Computed values

Within r²SCAN, zinc-blende AlN (+2% uniaxial strain along [001]) is found to have an ε_s of 8. As measured, AlN (F-43m) has a static permittivity of 8.07 (film, from the ellipsometric dielectric function).
Within GGA-PBEsol, trigonal O2Si [P3121, trigonal] (+1.2% biaxial strain in the (0001) plane) is found to have an ε_s of 5. In experiments on unstrained O2Si (quartz, P3121), the static permittivity is 4.68 (single crystal).